DFT (PBE) predicts that an indium atom occupying a germanium lattice site in a sheet of GeGaSbTe4 (1-in-4 replacement) has a density of states within about 0.4 eV of the Fermi level of 0.373 states/eV per atom.

WC gives the (010) surface of In2GaPAs2 (Cm) (8.3 Å film) a theoretical smallest direct gap of 1.215 eV.

mBJ predicts that a silver atom occupying a magnesium lattice site in MgKAs (Pmmn) (at a (100) biaxial strain of -3% (ordered structure's axes), site fraction 1/8) (remark: doubtful: the moment doesn't fit the electron count, so bands are partly filled on this k-mesh) has a net spin moment of the cell of 0.787 μB and a largest spin moment on one atom of 0.101 μB.

PBE+D3(BJ) gives a niobium atom occupying a tantalum lattice site in WTaS4 (P-6m2) (1-in-4 replacement) a density of states within about 0.4 eV of the Fermi level of 0.335 states/eV per atom.

DFT (PBE) gives ReWSe4 (P-1) a density of states within about 0.4 eV of the Fermi level of 0.302 states/eV per atom.

B3LYP+D3(BJ)-ATM predicts that V substituting for Ti (site 1 of 2) in HfZrTi2O8 (Cmm2) (12.5% V) (remark: doubtful) has a theoretical widest gap near the Fermi level of 3.190 eV.

DFT-LDA predicts that a neutral As vacancy (site 1 of 2) in Al4PAs2Sb (P3m1) (32-atom cell) (remark: doubtful) has a net spin moment of the cell of 0.293 μB and a largest spin moment on one atom of 0.050 μB.

r²SCAN+rVV10 gives the (110) surface of PtSn4 (Ccce) (8.4 Å film) (remark: doubtful: it includes the strain energy of another functional's geometry) a surface energy of 0.8 J/m2.

DFT (PBE) gives a (001) film of MgS (about 10 Å thick, with Mn for the outermost Mg) a density of states within about 0.2 eV of the Fermi level of 0.108 states/eV per atom, a spin polarisation near the Fermi level of -9.07 % and a largest spin moment on one atom of 4.297 μB.

revTPSS gives a selenium atom occupying an arsenic lattice site in In3AsSb2 (P-3m1) (1-in-4 replacement) (remark: doubtful) a density of states within about 0.4 eV of the Fermi level of 0.447 states/eV per atom.

HSEsol gives the neutral indium vacancy (next to 1 As and 3 Sb) in GaIn4As2Sb3 (Cm) (30-atom simulation cell) (remark: doubtful) a net spin moment of the cell of 0.969 μB.

DFT (PBEsol) predicts that the (010) surface plane of SnIn2SiO7 (Cm) (d_slab = 8.9 Å) has an electron affinity of 4.9 eV.

SevenNet-0+D3(BJ) (machine-learned potential) gives Ca2Sr3O5 (C2/m) a shear modulus (Hill average) of 58.01 GPa, a Young's modulus (Hill average) of 143.0 GPa, a Poisson's ratio (Hill average) of 0.233, a longitudinal speed of sound in a polycrystal of 6.116 km/s, a transverse speed of sound in a polycrystal of 3.610 km/s and an elastic Debye temperature of 474.8 K.

optB88-vdW predicts that a sheet of WMoTe2Se2 has a density of states within about 0.4 eV of the Fermi level of 0.258 states/eV per atom and an energy of mixing from WMoTe4 and WMoSe4 as such sheets of -47.60 meV/atom.

r2SCAN meta-GGA predicts that Cu substituting for Zn in CsCl-type LaZn (Pm-3m) (1 in 16) has a density of states within about 0.4 eV of the Fermi level of 0.919 states/eV per atom.

r2SCAN meta-GGA predicts that an aluminum atom occupying a germanium lattice site (next to 4 Ge) in SiGe7 (P-43m) (1-in-56 replacement) has a theoretical widest gap near the Fermi level of 0.331 eV and a theoretical gap between filled and empty levels of 0.000 eV.

PET-MAD-S 1.6+D3(BJ) (machine-learned potential) predicts that a freestanding sheet of In2TeSe (R3m) (1 ML) has a formation energy of -0.5 eV/atom.

PET-OMAD-S+D3(BJ) (machine-learned potential) predicts that the (110) surface plane of NbP (niobium monophosphide) (I41md) (d_slab = 5.9 Å) has a surface energy of 3.2 J/m2.

r2SCAN meta-GGA gives AlGa5N6 (Cm) a theoretical widest gap near the Fermi level of 2.697 eV and a theoretical gap between filled and empty levels of 2.697 eV.

AM05 predicts that the neutral gallium vacancy in AlGaPSb (R3m) ((0001) biaxial strain ε = -2.25% (indexed on the ordered crystal's axes), 28 atoms per cell) has a density of states within about 0.4 eV of the Fermi level of 0.235 states/eV per atom.

PBE0 predicts that Al2Ga3P2As3 (Cm) has a theoretical band gap of 2.6 eV.

DFT (PBEsol) predicts that a slab cut parallel to the (0001) plane of In3Ag2 (approx. thickness 12 Å, Al instead of the outermost In) (remark: doubtful) has a density of states within about 0.2 eV of the Fermi level of 0.432 states/eV per atom.

DFT (PBEsol) predicts that SnHfZrPb3O9 (Cm) has a theoretical band gap of 3.0 eV.

PBE+rVV10L predicts that the (010) surface plane of PtTiSi2 (Pmn21) (d_slab = 10.9 Å) has a density of states within about 0.2 eV of the Fermi level of 0.548 states/eV per atom.

PET-MAD-S 1.6 (machine-learned potential) gives ZrTiGe2Si2 (C2) a bulk modulus of 110 GPa.

PET-OMat-S (machine-learned potential) gives InAg3 (P-3m1) a volume of 19 Å³/atom. Experiment gives InAg3 (Pm-3m) a volume of 17.79 Å³/atom (diffraction).

DFT (PBEsol) predicts that a phosphorus atom occupying a germanium lattice site in SiGe (P3m1) (1-in-18 replacement) has a lattice constant a of 3.918 Å, a lattice constant c of 6.390 Å, a mean distance from the doped site to its 4 nearest neighbours of 2.347 Å and a change in volume per atom of -0.831 %.

PBE0@PBE predicts that the (010) surface plane of AlIn2P2As (Cm) (d_slab = 6.2 Å) has a theoretical band gap of 2.0 eV.

MACE-MPA-0 (machine-learned potential) gives the neutral silicon vacancy in fluorite-type cobalt disilicide (Co-rich environment, 48 atoms per supercell) a formation energy of 1.4 eV.

HSE06@PBE predicts that a freestanding sheet of ZrHfS2Se2 (Cm) (layer count 2) (remark: doubtful) has an electron affinity of 4.8 eV.

DFT (PBEsol) predicts that neutral tellurium on the calcium site (next to 6 Te) in Ca4Te3Se (Pm-3m) (32-atom simulation cell) (remark: doubtful: the moment doesn't fit the electron count, so bands are partly filled on this k-mesh) has a net spin moment of the cell of 1.329 μB and a largest spin moment on one atom of 0.402 μB.

HSE06 hybrid DFT predicts that P substituting for Se (site 3 of 3) in a sheet of W2MoS3Se3 (11.1% P) has a theoretical widest gap near the Fermi level of 1.679 eV, a theoretical gap between filled and empty levels of 0.556 eV and a largest spin moment on one atom of 0.105 μB.